crystal & space group & case & method & remark & result & lab value \\
\hline
ordered AlP$_{0.4}$As$_{0.6}$ & #160 & Al$_\text{P}^{×}$ (site 2 of 2), 70 atoms/cell & PBE & - & average nearest-neighbor outward relaxation at the defect site 0.167 Å; maximum host-atom displacement Δr$_{max}$ 0.186 Å & - \\
Na2WO4 & Fd-3m & Nb substituting for W, 1 in 4 & PBE & - & total spin magnetic moment of the cell 0.996 Bohr magnetons; largest local spin magnetic moment μ$_{spin}$ 0.184 Bohr magnetons & - \\
WNb & #67 & - & r²SCAN & - & average DOS within approximately ±0.2 eV of the Fermi level 0.642 states/eV per atom & - \\
GeSi5 & Imm2 & (100) surface, 5.8 Å film, hydrogen-capped & LDA & doubtful: it includes the strain energy of another functional's geometry & surface energy referenced to the bulk and molecular H$_2$ 0.138 J/m2 & - \\
ordered Hf$_{0.5}$Ti$_{0.5}$O$_2$ & #18 & (010) surface plane, 7.6-Å-thick slab & PBEsol & - & electron affinity 3.9 eV & - \\
δ-WN & P-6m2 & - & r²SCAN & - & average DOS within approximately ±0.2 eV of the Fermi level 0.489 states/eV per atom; Fermi-surface average of v$_F$ 7.403 10⁵ m/s & - \\
gamma-indium(II) selenide & - & isolated sheet, 1L & r²SCAN & - & ionization potential (IP) 6.2 eV & - \\
ZnCu & #166 & - & PBE & doubtful & average DOS within approximately ±0.4 eV of the Fermi level 0.247 states/eV per atom & - \\
HfZrO4 & C2/m & neutral O vacancy (next to 3 Zr), 36-atom cell, from the pure elements & PBEsol & - & defect formation enthalpy ΔH$_f$ 6.5 eV & - \\
InCuAuCo & #216 & (110) surface plane, 6.4-Å-thick slab & PW91 & doubtful & work function φ 4.6 eV & - \\
AuCuFe2Bi2 & - & (001) film, about 8 Å thick & PBE & - & average DOS within approximately ±0.2 eV of the Fermi level 1.064 states/eV per atom; spin polarisation near the Fermi level -65.32 %; largest local spin magnetic moment μ$_{spin}$ 2.770 Bohr magnetons & - \\
NbAu$_3$Se$_4$ & #215 & - & PBE & - & VRH shear modulus G 16.56 GPa; Young's modulus (Voigt–Reuss–Hill average) 42.18 GPa; single-crystal elastic constant C11 61.63 GPa; single-crystal elastic constant C12 15.72 GPa; single-crystal elastic constant C44 13.28 GPa & - \\
AlNa$_3$P$_2$ & #15 & Si$_\text{P}$, 1 of 8 replaced & PBEsol & - & total spin magnetic moment of the cell 1 Bohr magnetons; largest local spin magnetic moment μ$_{spin}$ 0.165 Bohr magnetons & - \\
AlGa$_2$As$_3$ & #8 & Al$_\text{Ga}^{×}$, 30 atoms/cell & HSE06@PBE & - & calculated largest eigenvalue gap in the neighborhood of the Fermi level 1.960 eV; calculated energy separation between the highest filled and lowest empty states 1.960 eV & - \\
Heusler SnCo$_2$Ti & #225 & (110) surface plane, 6.4-Å-thick slab & PBEsol & - & average DOS within approximately ±0.2 eV of the Fermi level 0.695 states/eV per atom; largest local spin magnetic moment μ$_{spin}$ 0.073 Bohr magnetons & - \\
HfTeSe & #156 & - & PBE+D3(BJ) & doubtful: the cell and its end members may not have kept one structure & mixing energy relative to HfSe$_2$ and HfTe$_2$ in the P$\bar{3}$m1 structure 6.812 meV/atom & - \\
TiSi2-type titanium digermanide & - & (100) surface plane, 6.3-Å-thick slab & WC & doubtful: it includes the strain energy of another functional's geometry & surface energy γ 1.8 J/m2 & - \\
rock-salt niobium(IV) carbide & #225 & Ta$_\text{Nb}$, 1 of 16 replaced & LDA & - & average DOS within approximately ±0.4 eV of the Fermi level 0.368 states/eV per atom & - \\
Al$_8$Nb$_3$ & #12 & Ge$_\text{Al}$ (site 2 of 4), 1 of 24 replaced & PET-MAD-S 1.6 (machine-learned potential) & - & energy of substitution 0.2 eV & - \\
ZrO2 & Pca21 & (100) surface, 8.0 Å film & PBEsol & - & calculated band gap 3.7 eV & ZrO2 (phase not stated): band gap 5.8 eV (gate oxide) \\
GST-124 & #166 & - & r²SCAN & - & lattice constant a 4.295 Å; lattice constant c 39.25 Å & a = 4.25, c = 41 Å (selected-area electron diffraction) \\
Ge$_2$SbGaTe$_5$ & #156 & Ge$_\text{Sb}^{×}$, 36-atom cell, μ$_i$ = μ$_i$(pure element) & rev-vdW-DF2 & - & defect formation enthalpy ΔH$_f$ 0.1 eV & - \\
sillimanite (Al$_2$SiO$_5$) & - & Sn$_\text{Al}$ (4-fold site), 1 of 8 replaced & PBEsol & - & lattice constant a 7.588 Å; lattice constant b 5.803 Å; lattice constant c 7.765 Å; average nearest-neighbor distance at the 4-coordinate dopant site 2.053 Å; volume change per atom 2.100 % & - \\
ordered InP$_{0.5}$As$_{0.5}$ & #160 & (11$\bar{2}$0) surface plane, 6.3-Å-thick slab & r²SCAN & - & ionization potential (IP) 5.3 eV & - \\